Calculations on CuY3N (space group #221) with DFT (PBEsol) yield a bulk modulus of 90 GPa.

Calculations on YSeCl (space group #216) with DFT (PBEsol) yield a lowest optical phonon at the zone centre (negative if imaginary) of 140.3 cm⁻¹, a mean electronic relative permittivity of 6.117, an onset of strong absorption (10 per μm) of 2.992 eV, a reflectance at 589 nm of 23.05 %, a refractive index at 589 nm of 2.847 and an extinction coefficient at 589 nm of 0.000.

Calculations on ScAgSSe (space group #166) with MACE-MPA-0 (machine-learned potential) yield a volume of 22 Å³/atom.

With HSE06 hybrid DFT, we obtain for InGa3P4 (space group #156) a calculated band gap of 1.7 eV.

With r2SCAN meta-GGA, we obtain for Ti6Zn4AlCd (space group #12) (remark: doubtful) a bulk modulus of 112 GPa.

Calculations on CaCd2ZnTe4 (space group #160) with HSE06 hybrid DFT yield a calculated smallest direct gap of 1.619 eV.

With optPBE-vdW, we obtain for Cd2MnI2Cl4 (space group #12) (remark: doubtful) a hole mass (harmonic mean over directions) of 1.382 m_e.

Calculations on YFeOSe2 (space group #12) with AM05 yield a net moment of 0.3 μB/atom.

Calculations on wurtzite CdSe (space group P63mc) with r2SCAN+D4 yield a calculated band gap of 1.1 eV. Measurements on CdSe (P63mc) find a band gap of 1.7 eV (bulk).

With PBEsol+D3(BJ), we obtain for 3R β-CuCNS (space group R3m) a calculated smallest direct gap of 2.406 eV. Measurements on CuCNS (rhombohedral beta-CuCNS, R3m) find a smallest direct gap of 3.84 eV (film, UV-vis absorption).

Calculations on Al3GaP2N2 (space group #139) with HSE06 hybrid DFT yield a density of states within about 0.4 eV of the Fermi level of 0.156 states/eV per atom and a highest zone-centre vibration of the computed cell of 525.0 cm⁻¹.

With HSE06 hybrid DFT, we obtain for L12 Pt3In (space group #221) a density of states within about 0.2 eV of the Fermi level of 0.573 states/eV per atom and a mean Fermi velocity of 5.003 10⁵ m/s.

Calculations on CdHg3ZnS5 (space group #160) with r2SCAN+rVV10 yield a calculated smallest direct gap of 0.316 eV.

With HISS, we obtain for WNi2 (space group #63) a calculated band gap of 0.0 eV.

With r2SCAN meta-GGA, we obtain for Sc5InN6 (space group #10) a density of 5.058 g/cm³, a mean distance to the nearest neighbour of 2.240 Å, a lattice constant a of 5.543 Å, a lattice constant b of 3.205 Å, a lattice constant c of 7.829 Å and a β of the conventional cell of 90.25 °.

Calculations on Ge2SSe2Te (space group #156) with rVV10 yield a density of states within about 0.2 eV of the Fermi level of 0.542 states/eV per atom.